| Compound | Space group | Case | Method | Remark | Result | experiment |
|---|---|---|---|---|---|---|
| Ba2ZrTiO6 | Fm-3m | - | mBJ | - | calculated minimum direct band gap 3.317 eV | - |
| BaSr2Hf3O9 | P-3m1 | - | SevenNet-l3i5 (machine-learned potential) | - | second-order elastic constant C44 107.7 GPa; ν_VRH 0.254; polycrystalline P-wave velocity 6.153 km s⁻¹; v_t (polycrystal) 3.535 km s⁻¹; elastic Debye temperature θ_D 480.4 K | - |
| RhCu | Pmma | +1.2% uniaxial strain along [010] | DFT-PBE | - | electronic density of states near the Fermi level (within about 0.2 eV) 1.249 states/eV per atom; avg. Fermi velocity v_F 2.611 10⁵ m/s; electron spin polarization in an energy window around E_F -15.66 %; maximum local spin moment 0.679 μB | - |
| Al3P2As | P3m1 | +0.75% uniaxial strain along [0001] | DFT-PBEsol | - | lattice parameter a 3.911 Å; cell parameter along the c axis 9.667 Å; density ρ 2.824 g/cm3; average nearest-neighbor distance 2.389 Å; minimum first-shell distance around Al 2.378 Å; longest Al–X distance (X = first-shell neighbor) 2.464 Å | - |
| PtCu2Al6 | P-3m1 | - | rVV10 | - | electronic density of states near the Fermi level (within about 0.2 eV) 0.302 states/eV per atom | - |
| Sb2Te3 | - | nanosheet, +3% biaxial strain in its plane | PBE+D3(BJ) | - | E_vac − E_CBM 4.59 eV | - |
| VTa2NbS8 | Pmmm | -3% biaxial strain in the (001) plane | DFT-PBEsol | - | volume per atom 18.2 Å3/atom | - |
| Rh3PtNi2Al6 | P4mm | -2.25% biaxial strain in the (001) plane | r²SCAN+rVV10 | - | volume per atom 12.7 Å3/atom | - |
| WMo2S6 | - | nanosheet | TPSS | - | E_vac − E_CBM 4.30 eV | - |
| Ga6N3P2As | P3m1 | -1.2% biaxial strain in the (0001) plane | PET-OMat-S (machine-learned potential) | - | volume per atom 16.2 Å3/atom | - |
| CaCuH3 | Pm-3m | - | SevenNet-l3i5 (machine-learned potential) | - | incompressibility 61 GPa | - |
| Hf2IrAgSn2 | R3m | -1.6% uniaxial strain along [1-100] | DFT (LDA) | - | calculated minimum direct band gap 1.210 eV | - |
| SnGeS3Se | P1 | +1.5% biaxial strain in the (001) plane | DFT (r2SCAN) | - | total energy per atom referenced to zero strain 0.457 meV atom⁻¹; mean in-plane stress σ_∥ (positive = tensile) 0.177 GPa | - |
| Sc2Ge2Te5 | P-3m1 | P-3m1 order with 14% unlike pairs | LDA (VWN) | doubtful: it includes the strain energy of another functional's geometry | energy difference ΔE with respect to the P-3m1 arrangement having 29% dissimilar-atom pairs -9.590 meV atom⁻¹ | - |
| MnNi3 | P4/mmm | +1.6% uniaxial strain along [001], other dimensions held | DFT-PBE | - | average nearest-neighbor distance 2.513 Å; minimum first-shell distance around Ni 2.513 Å; longest Ni–X distance (X = first-shell neighbor) 2.540 Å | - |
| cubic PbZrO3 | Pm-3m | at 8 GPa | HSE06@PBE | - | calculated minimum direct band gap 3.491 eV | - |
| Ga2SbAs | P3m1 | P3m1 order with 38% unlike pairs | DFT-PBEsol | - | energy difference ΔE with respect to the P3m1 arrangement having 25% dissimilar-atom pairs 1.306 meV atom⁻¹ | - |
| SnPb3Te4 | Pm-3m | - | DFT (r2SCAN) | - | incompressibility 43 GPa | - |
| HfTaN2 | P-6m2 | - | optB88-vdW | - | electronic density of states near the Fermi level (within about 0.2 eV) 0.326 states/eV per atom; avg. Fermi velocity v_F 4.832 10⁵ m/s | - |
| Nb2O5 | I4/mmm | - | GW (G0W0 from PBE) | - | calculated band gap E_g 2.19 eV | Nb2O5 (phase not stated): band gap = 3.4 eV (n-type) |
| Sn3PO4F3 | R3 | - | DFT (LDA) | - | volume per atom 15.9 Å3/atom | volume = 17.34 Å³/atom (diffraction) |
| TiTaMo2 | P4/mmm | on the lattice of TiTaRu2 | DFT-PBE | without LO-TO splitting | highest Γ-point phonon frequency 308 cm-1 | - |
| WMoGe2Si2 | Cm | +2% biaxial strain in the (001) plane | PET-OMat-S (machine-learned potential) | - | volume per atom 15.0 Å3/atom | - |
| In4Al2P3As3 | Pmm2 | -3% biaxial strain in the (001) plane | DFT-PBEsol | - | volume per atom 24.2 Å3/atom | - |
| LaAl2C | P6222 | - | DFT-PBE | - | volume per atom 17.7 Å3/atom | - |
| KBiZr2O6 | P4/mmm | - | SCAN | doubtful | directionally averaged hole effective mass (harmonic mean) 1.729 m0 | - |
| TiRu2Cu | P4/mmm | - | DFT-PBEsol | - | formation energy per atom -0.12 eV/atom | - |
| MnTiO4 | Cmmm | - | MACE-MPA-0 (machine-learned potential) | not the ground state | volume per atom 10.2 Å3/atom | - |
| B3 MgTe | - | - | DFT-PBEsol | - | lattice parameter a 6.440 Å; density ρ 3.777 g/cm3; average nearest-neighbor distance 2.789 Å; smallest separation between any magnesium atom and another atom 2.789 Å | a = 6.42 Å (zincblende); MgTe (phase not stated): density = 3.86 g/cm³ |
| NaLiClBr | R3m | - | PBE+D3(BJ) | doubtful: it includes the strain energy of another functional's geometry | formation energy per atom -1.85 eV/atom | - |
| K3W4O12 | Im-3m | +2% uniaxial strain along [001], other dimensions held | DFT (r2SCAN) | - | electronic density of states near the Fermi level (within about 0.4 eV) 0.180 states/eV per atom | - |
| WMoS4 | P-3m1 | +1% biaxial strain in the (0001) plane | GFN1-xTB (tight binding) | doubtful: it relaxed to a cell whose proportions differ from the given one's by over 8% | calculated band gap E_g 0.52 eV | unstrained WMoS4 (alloy, P63/mmc): band gap = 1.4 eV (photoluminescence at ambient conditions) |